DFT results

In4Al2N3Sb3 [Cm]
functional: SevenNet-l3i5 (machine-learned potential)
bulk modulus B_0: 39 GPa

ordered Hg0.25Mg0.75S0.75Se0.25 [P3m1], in the unit cell of HgCd3S3Se
functional: PBE
bulk modulus B_0: 34 GPa

rock-salt ZrN [Fm-3m]
functional: PBEsol
bulk modulus B_0: 270 GPa
experiment: bulk modulus 248 GPa

ε-indium(II) selenide
functional: PET-OMat-S+D3(BJ) (machine-learned potential)
bulk modulus B_0: 29 GPa
experiment: InSe (3-layer polytype, R3m): bulk modulus 35 GPa (ultrasonic measurement)

Y2GeSiO7 [Cm]
functional: PBE
bulk modulus B_0: 128 GPa

Ga4As [P-43m]
functional: rev-vdW-DF2
bulk modulus B_0: 42 GPa

ordered Hg0.5Zn0.5S [P63mc]
functional: Stillinger-Weber (force field)
bulk modulus B_0: 87 GPa

NaSrIn3P4 [P-43m]
functional: PBE+D4
bulk modulus B_0: 47 GPa

ordered AlP0.5As0.5 [F-43m]
functional: r2SCAN
bulk modulus B_0: 83 GPa

rock-salt copper monochloride
functional: PBEsol
remark: doubtful
bulk modulus B_0: 75 GPa
experiment: CuCl (F-43m): bulk modulus 38.1 GPa (powder, high-pressure neutron diffraction)

HfMoN2 [P-6m2]
functional: MACE-MPA-0 (machine-learned potential)
bulk modulus B_0: 280 GPa

TaNbC2 [P4/mmm]
functional: MACE-MPA-0 (machine-learned potential)
bulk modulus B_0: 362 GPa

Cr3GaB4 [Pmmm]
functional: PET-OMat-S (machine-learned potential)
bulk modulus B_0: 217 GPa

TaVC2 [R-3m]
functional: PBEsol
bulk modulus B_0: 326 GPa

Al6C3P2 [R-3m]
functional: MACE-MPA-0 (machine-learned potential)
bulk modulus B_0: 124 GPa

cubic diamond (carbon)
functional: rVV10
bulk modulus B_0: 425 GPa
experiment: bulk modulus 442 GPa (diamond)

lithium bismuthate [R-3c]
functional: revPBE
bulk modulus B_0: 86 GPa

gallium mononitride [P63/mmc]
functional: PBEsol
bulk modulus B_0: 219 GPa
experiment: GaN (hexagonal, P63mc): bulk modulus 210 GPa (Voigt average of measured single-crystal stiffnesses)

NaAg3Li4S4 [P-43m]
functional: LDA
bulk modulus B_0: 60 GPa

lanthanum zinc titanate [Fm-3m]
functional: SevenNet-l3i5 (machine-learned potential)
bulk modulus B_0: 170 GPa

RuCo2NiSi8 [Pmmm]
functional: PET-OMat-S (machine-learned potential)
bulk modulus B_0: 155 GPa

magnesium dibromide [R-3m], in the unit cell of MgCl2
functional: PBE+D3(BJ)
bulk modulus B_0: 55 GPa

PdIn [Pm-3m]
functional: MACE-MPA-0 (machine-learned potential)
bulk modulus B_0: 105 GPa

Na3AuO [Pm-3m]
functional: SCAN
bulk modulus B_0: 37 GPa